First-principles data

## AlTaN₂O (Fmmm, orthorhombic)
DFT-PBEsol results
E_form: -0.99 eV per atom

## Au₄N₃Cl₃ (C2, monoclinic)
optB88-vdW results
remark: doubtful: it includes the strain energy of another functional's geometry
E_form: 0.68 eV per atom

## Ni₃Au₂CuSn₆ (P3̄m1, trigonal)
PET-OMat-S (machine-learned potential) results
E_form: -0.20 eV per atom

## SnSe₂O₆ (P2₁/c, monoclinic)
DFT (r2SCAN) results
remark: doubtful: it includes the strain energy of another functional's geometry
E_form: -1.12 eV per atom

## Ta₅C₆ (P6₃/mcm, hexagonal)
DFT-PBEsol results
E_form: -0.20 eV per atom

## Ga8TeSe7 (P3m1)
PBE+D3(BJ) results
E_form: -0.52 eV per atom

## Ba₂TiZrO₆ (P4/mmm, tetragonal)
DFT (LDA) results
remark: doubtful: it includes the strain energy of another functional's geometry
E_form: -3.63 eV per atom

## zircon-type LuPO₄ (I4₁/amd, tetragonal)
DFT (r2SCAN) results
remark: doubtful: it includes the strain energy of another functional's geometry
E_form: -3.31 eV per atom
observed: formation enthalpy -1956 kJ/mol (powder, 298.15 K, oxide-melt solution calorimetry)

## LaBiSc₂O₆ (P4/mmm, tetragonal)
SevenNet-0 (machine-learned potential) results
E_form: -2.72 eV per atom

## Cd₂HgSeTe₂ (P3m1, trigonal)
revPBE+D3(BJ) results
E_form: -0.20 eV per atom

## LiLa₂ZnGa₂ (P6̄m2, hexagonal)
WC results
remark: doubtful: it includes the strain energy of another functional's geometry
E_form: -0.38 eV per atom

## TiMoSi4 (Amm2)
DFT-PBE results
remark: doubtful: it includes the strain energy of another functional's geometry
E_form: -0.32 eV per atom

## TiTaAl₂ (P2/m, monoclinic)
r²SCAN+rVV10 results
E_form: -0.14 eV per atom

## ZrCoSi₂ (P4/mmm, tetragonal)
PET-OMat-S (machine-learned potential) results
E_form: -0.39 eV per atom

## HfZr2TiN4 (C2/m)
DFT (r2SCAN) results
E_form: -1.97 eV per atom

## MnFe2Ni3 (P2/m)
DFT (r2SCAN) results
remark: doubtful: it includes the strain energy of another functional's geometry
E_form: -0.12 eV per atom

## ScInO₃ (I4/mcm, tetragonal)
MACE-MPA-0+D3(BJ) (machine-learned potential) results
E_form: -2.18 eV per atom

## KSn2PCl6 (P4/mmm)
DFT-PBEsol results
E_form: -0.59 eV per atom

## Y₆ScAlN₈ (C2/m, monoclinic)
DFT-PBEsol results
remark: doubtful: it includes the strain energy of another functional's geometry
E_form: -1.78 eV per atom

## Ho2RhCoNi2 (Pnma)
DFT-PBE results
E_form: -0.38 eV per atom

## CaIn₂Se₄ (I4̄2m, tetragonal)
MACE-MPA-0 (machine-learned potential) results
E_form: -0.90 eV per atom

## Pb₃ZrNb₂O₉ (Pm, monoclinic)
DFT-PBE results
E_form: -2.16 eV per atom

## CaPbSe₂ (R3̄m, rhombohedral)
DFT-PBEsol results
E_form: -1.27 eV per atom

## InGa2As2Sb (Imm2)
PET-OMat-S (machine-learned potential) results
E_form: -0.21 eV per atom

## MgPbSSe (R3m)
PET-MAD-S 1.6 (machine-learned potential) results
E_form: -1.09 eV per atom

## TaMoN₂ (P4/mmm, tetragonal)
DFT-PBE results
remark: doubtful: it includes the strain energy of another functional's geometry
E_form: -0.48 eV per atom

## ZnSiN₂ (R3m, rhombohedral)
PET-OMat-S (machine-learned potential) results
E_form: -0.53 eV per atom

## Pb₃S₂Se (P3̄m1, trigonal)
DFT-PBE results
E_form: -0.63 eV per atom

## Zr₂TaMoSi₄ (Pmm2, orthorhombic)
AM05 results
remark: doubtful: it includes the strain energy of another functional's geometry
E_form: -0.47 eV per atom

## W₄S₅Se₃ (Pm, monoclinic), Pm ordered phase, 25% dissimilar pairs
PBE+D3(BJ) results
E_form: -0.81 eV per atom

## GaAl3O6 (R3)
LAK results
remark: doubtful: it includes the strain energy of another functional's geometry
E_form: -3.04 eV per atom

## Ti2MoGeSi5 (Cm)
DFT (LDA) results
remark: doubtful: it includes the strain energy of another functional's geometry
E_form: -0.47 eV per atom